Within PBE, GeCSi14 [Pm] is found to have a mean C–neighbor distance (4 nearest neighbors) of 2.064 Å and a mean Ge–neighbor distance (4 nearest neighbors) of 2.393 Å.

Within PBEsol, a phosphorus atom occupying a selenium lattice site (next to 3 Sb) in a sheet of BiSbSe3 (1 in 21) (remark: doubtful) is found to have an E_vac − EF of 5.50 eV.

In the lab, Si3N4 (amorphous) shows a band gap of 5.0 eV (stoichiometric). willemite-II Si3N4 [I-43d] was studied in PBE, where its calculated energy gap equals 4.03 eV.

A (101) film of CuO (about 8 Å thick) was studied in PBE, where its lattice constant a equals 2.949 Å, its b-axis lattice constant equals 5.935 Å, its average nearest-neighbor distance equals 1.877 Å and its vertical distance between the top and bottom atoms equals 6.165 Å.

In the lab, SnS2 (P-3m1) shows an ionisation energy of 6.54 eV. A 2D slab of 2H-tin disulfide (1 layer) was studied in PBE+D3, where its VBM depth below vacuum equals 6.93 eV.

Measurements on LiNbO3 (R3c) find a formation enthalpy of -1338 kJ/mol. Within PBEsol, LiNbO3 [C2/m] is found to have an E_f of -2.60 eV/atom.

Fe3PtNi2 (100) [Cmmm] (7.3 Å film) was studied in LDA, where its E_vac − EF equals 4.62 eV.

Within PBE, o-hafnium oxide (100) [Pca2_1] (5.3 Å film) is found to have a VBM depth below vacuum of 7.24 eV.

Within LDA, a neutral nitrogen vacancy (site 1 of 2) in In5AlN2Sb4 [Pm] (24-atom cell, from the pure elements) (remark: doubtful: it includes the strain energy of another functional's geometry) is found to have a ΔEf of 0.34 eV.

Experiment gives CdSe (P63mc) a volume of 28.05 Å³/atom (diffraction). Within PET-MAD-S 1.6 (machine-learned potential), zinc-blende CdSe [F-43m] is found to have an atomic volume of 28.9 Å³ per atom.

As measured, bulk Si (Fd-3m) has a smallest direct gap of 3.4 eV (298 K, at Γ). diamond cubic silicon (001) [Fd-3m] (20.4 Å film, hydrogen-capped) was studied in HSE06@PBE, where its calculated minimum direct band gap equals 1.426 eV.

WMo (100) [C2/m] (13.3 Å film) was studied in PBEsol, where its E_vac − EF equals 4.73 eV.

A bismuth atom occupying a molybdenum lattice site in a sheet of WMoTe4 (1 in 6) was studied in r2SCAN, where its E_vac − EF equals 4.72 eV.

Within optB88-vdW, a neutral silicon vacancy in AlB2-type lutetium disilicide (36-atom cell, Si-rich) (remark: doubtful: it includes the strain energy of another functional's geometry) is found to have a ΔEf of -1.50 eV.

Within PBE, ScBN2 [C2/m] is found to have a density of states N(E) averaged over approximately EF ± 0.2 eV of 0.123 states/eV per atom.

The (11-20) surface of theta-TaN [P-6m2] (8.8 Å film) was studied in PBE (remark: doubtful: it includes the strain energy of another functional's geometry), where its surface formation energy equals 3.13 J m-2.